- HgBe3S3Te [No. 156]: HSEsol calculated minimum direct band gap 1.240 eV
- LiBi4Nb3O14 [No. 15], shear strain of +1.5% between the [001] and [010] directions: DFT (PBEsol) calculated minimum direct band gap 2.784 eV; vs experiment: unstrained LiBi4Nb3O14 (C2/c): band gap = 3.0 eV (UV-visible spectra)